- rutile-type O<sub>2</sub>Ru, neutral interstitial N atom, biaxially strained by +1% in the (001) plane, cell of 24 atoms: PBEsol displacement d<sub>max</sub> of the most displaced host atom 0.987 Å
- Ag<sub>3</sub>Br<sub>2</sub>I [P-3m1, no. 164]: PBEsol calculated largest energy gap near the Fermi level 0.476 eV, calculated energy of the lowest unoccupied state relative to the highest occupied state 0.476 eV
- IrPt [P4/mmm]: PBE volumetric mass density 21.36 g/cm^3, mean NN distance 2.767 Å, average bond length from Pt to its 12 closest atoms 2.772 Å, average bond length from Ir to its 12 closest atoms 2.772 Å
- ordered Mg<sub>0.5</sub>Zn<sub>0.5</sub>O [P3m1, no. 156], neutral vacant O site (next to 1 Mg and 3 Zn), 36 atoms per supercell: PBEsol average outward displacement of the defect's nearest neighbors -0.131 Å, displacement d<sub>max</sub> of the most displaced host atom 0.230 Å
- Cu<sub>3</sub>In<sub>2</sub>O<sub>6</sub>Sc [P-3m1, no. 164]: PBEsol a 3.273 Å, unit-cell parameter c 17.22 Å
- In3GaTe2Se2 [C2], (100) surface, 4.1 Å film: LDA ionization potential 5.43 eV
- Ir5Co3Al8 [Amm2], Pd substituting for Ir (site 2 of 5), 20% Pd: PBE density of states within about 0.4 eV of the Fermi energy 0.365 states/eV per atom
- Br<sub>3</sub>CsSr [Pnma, no. 62]: WC calculated VBM–CBM gap 4.79 eV
- Y4As2Se3 [P-6m2]: PBEsol cell volume per atom 26.6 Å³ per atom
- O<sub>3</sub>PbS<sub>3</sub>Sb<sub>2</sub> [Cm, no. 8], neutral Pb on the Sb site, 27 atoms per supercell, pure elements as reference: LDA (remark: doubtful: it includes the strain energy of another functional's geometry) defect formation enthalpy ΔH<sub>f</sub> 1.99 eV
- GaAlO3 [R3c]: mBJ calculated largest energy gap near the Fermi level 5.885 eV, calculated energy of the lowest unoccupied state relative to the highest occupied state 5.885 eV [lab value: GaAlO3 (alloy, R-3c): band gap 6.45 eV (film, XPS energy-loss onset)]
- ordered Hf<sub>0.5</sub>Ti<sub>0.5</sub>Si<sub>2</sub> [Amm2, no. 38]: PET-OMAD-S (machine-learned potential) (remark: without LO-TO splitting) highest phonon wavenumber at q = 0 (without LO–TO splitting) 446 cm^-1
- anatase (O<sub>2</sub>Ti), (110) face, slab thickness = 6.7 Å: PBEsol ionization potential 6.54 eV [lab value: O2Ti (anatase, I41/amd): ionisation energy 7.3 eV (valence band maximum relative to vacuum)]
- B2NP [R3m], (11-20) surface, 8.7 Å film: PBE specific surface energy 0.39 J/m²
- Al<sub>4</sub>F<sub>3</sub>N<sub>3</sub> [C2, no. 5]: PBEsol effective mass of electrons 0.35 m_0
- WMoSe4 [Pmmn]: PBE+D3(BJ) (remark: doubtful) effective mass of electrons 0.75 m_0